Computed values

Crystal  Symmetry  System  Functional  Remark  Result  measured
I4Sn  #13  -  PBE0  -  theoretical band gap E_g 1.65 eV  I4Sn (Pa-3): optical gap = 2.6 eV (film, UV-vis absorption)
Cl6HfTi  #149  pressurized to 3 GPa  PBE+D3(BJ)  -  total magnetic moment per atom 0.25 μ_B/atom  -
CNa6Te  #187  -  DFT-LDA  -  formation energy 0.25 eV/atom  -
Nb3Se8Ta  #156  -  GFN1-xTB (tight binding)  -  theoretical band gap E_g 0.00 eV  -
HfNbO6Sr2  #123  keeping the Ba2HfNbO6 lattice  GGA-PBEsol  -  bulk modulus B_0 151 GPa  -
Al2InN5Sc2  #139  +2% [001] uniaxial strain  optB88-vdW  doubtful  directionally averaged hole effective mass (harmonic mean) 0.331 m₀  -
LiZnC12  P6/mmm  -  r²SCAN  -  formation energy -0.02 eV/atom  -
S3TeTi2  #156  -  optB88-vdW  -  electronic DOS in a window of about ±0.2 eV centered on the Fermi energy 0.637 states/eV per atom  -
MoSi8Ta2Zr  #21  -  WC  doubtful: it includes the strain energy of another functional's geometry  formation energy -0.52 eV/atom  -
CoMoNbRu  #47  -  GGA-PBE  -  a 3.717 angstrom; b lattice parameter 3.922 angstrom; length of lattice vector c 3.958 angstrom; mass per unit volume 10.04 g/cm^3; average nearest-neighbor distance 2.702 angstrom; min. Co–1NN distance 2.702 angstrom  -
C8Si7Sn  #6  +6.75% [010]/[001] shear strain  GGA-PBE  -  average nearest-neighbor distance 1.896 angstrom; min. C–1NN distance 1.827 angstrom; longest center-to-vertex distance in the C coordination polyhedron 2.141 angstrom  -
BiSbTl2  #115  -  rev-vdW-DF2  -  electronic DOS in a window of about ±0.2 eV centered on the Fermi energy 0.224 states/eV per atom; average electron speed at the Fermi level 5.588 10⁵ m/s  -
C5Ti8  #166  (0001)-plane biaxial strain: +1.5%, cell clamped out of plane  GGA-PBEsol  -  electronic DOS in a window of about ±0.4 eV centered on the Fermi energy 0.499 states/eV per atom; strain-induced change in total energy 7.902 meV per atom; average in-plane stress (σ_xx + σ_yy)/2 (tensile > 0) 6.725 GPa  -
AlInO3  #161  -  GGA-PBE  -  theoretical minimum direct energy gap 2.509 eV  -
BeCe2As2Te  P-6m2  at 3 GPa  RPBE+D3  -  highest spin moment of any atom 0.883 μB  -
CoMoNi2  #216  -  SevenNet-l3i5 (machine-learned potential)  -  lowest zone-center optical phonon frequency (negative if imaginary) 114.3 cm⁻¹  -